Formula & Symmetry & System & Functional & Cell volume per atom [Å³/atom] & experiment \\
\hline
trigonal Ta$_8$SiC$_3$ & P-3m1 & - & PBEsol & 14.6 & - \\
Al2B3N5 & Imm2 & +1% biaxial strain in the (001) plane & PBEsol & 7.7 & - \\
palmierite-type Ba$_3$Nb$_2$O$_8$ & - & biaxially strained by -2% in the (10-10) plane & SevenNet-0 (machine-learned potential) & 17.9 & unstrained Ba3Nb2O8 (R-3m): volume = 17.29 Å³/atom (diffraction) \\
tetragonal ZnHfN$_2$ & I4$_1$/amd & - & AM05 & 11.1 & - \\
cubic LuCo$_4$Ga & F-43m & - & mBEEF & 13.3 & - \\
orthorhombic K$_3$F$_2$Br & Immm & - & r2SCAN+rVV10 & 24.6 & - \\
Y4TeSe3F4 & Cm & - & r²SCAN & 22.0 & - \\
rhombohedral Gd$_6$TeO$_{12}$ & R-3 & - & HISS & 14.1 & - \\
orthorhombic CdMgSTe & Pmm2 & biaxially strained by -0.75% in the (100) plane & r²SCAN & 28.6 & - \\
orthorhombic AlMo$_5$ & Cmmm & - & r²SCAN & 15.5 & - \\
monoclinic Si$_3$C & C2/m & biaxially strained by -1.5% in the (001) plane & r²SCAN & 14.7 & - \\
tetragonal ScSbS & P4/nmm & - & SevenNet-0 (machine-learned potential) & 23.1 & - \\